First-principles data

r2SCAN+rVV10 predicts that MnCo2In3 (Cmmm, orthorhombic) has a volume of 18.2 Å3/atom. HSE06 predicts that yttrium hypocarbide electride (R-3m, rhombohedral) has a volume of 23.1 Å3/atom. When it is measured, the volume is 22.71 Å³/atom (diffraction). r2SCAN gives Ca3AuIn2 (P4/mmm, tetragonal) a volume of 26.6 Å3/atom. MACE-MPA-0+D3(BJ) (machine-learned potential) predicts that lanthanum yttriate (P-6m2, hexagonal) has a volume of 20.7 Å3/atom. PBEsol predicts that YAsV2O8 (I-4m2, tetragonal) has a volume of 12.6 Å3/atom. PBEsol predicts that InCdF3 (Pm-3m, cubic) has a volume of 17.0 Å3/atom. r2SCAN gives ScGaN2 (R-3m) a volume of 10.4 Å3/atom. LDA gives CaPtPb2O6 (Cmmm) a volume of 14.0 Å3/atom. optB86b-vdW gives Zn2GeSiN4 (I-42m, tetragonal) (-2% uniaxial deformation along [001]) a volume of 10.8 Å3/atom. r2SCAN+rVV10 gives nickel digermanide (Fm-3m, cubic) a volume of 15.1 Å3/atom. HSE06 predicts that Mg2CuSi2 (P4/mbm, tetragonal) has a volume of 16.7 Å3/atom. PBEsol predicts that W2MoB2 (P4/mbm, tetragonal) has a volume of 11.3 Å3/atom. HSE06 predicts that Ba2Zn4Al2SiGe (Amm2) (-0.75% uniaxial strain along [001]) has a volume of 21.9 Å3/atom. r2SCAN predicts that Be2Cd2ZnHgS6 (Cm) has a volume of 20.6 Å3/atom. SOGGA gives Ta4W (R-3m) (-3% uniaxial strain along [11-20]) a volume of 17.0 Å3/atom. PBEsol predicts that M-fergusonite lutetium orthoniobate (+0.8% uniaxial deformation along [100]) has a volume of 11.7 Å3/atom. mBEEF predicts that MoTa2NbC4 (P4/mmm) has a volume of 10.8 Å3/atom. PBEsol gives hexagonal lanthanum(III) oxide (-1% uniaxial deformation along [1-100]) a volume of 16.0 Å3/atom. When unstrained La2O3 (Ia-3) is measured, the volume is 18.62 Å³/atom (diffraction). SevenNet-l3i5 (machine-learned potential) gives rubidium hexafluoroantimonate (R-3, rhombohedral) (remark: doubtful: it relaxed to a cell whose proportions differ from the given one's by over 8%) a volume of 22.0 Å3/atom. SCAN+rVV10 gives KPtO6I (P312, trigonal) a volume of 15.2 Å3/atom. PBEsol predicts that MgZn2Te3 (Cmc2_1, orthorhombic) has a volume of 29.7 Å3/atom. MACE-MPA-0 (machine-learned potential) gives MoSi2-type Au2Al (I4/mmm) (-0.5% biaxial strain in the (001) plane) a volume of 16.9 Å3/atom. HSE06+D3 predicts that alpha-N (Pa-3) has a volume of 21.3 Å3/atom. HSE06 gives Co2NbSi2 (I4/mmm, tetragonal) a volume of 12.4 Å3/atom.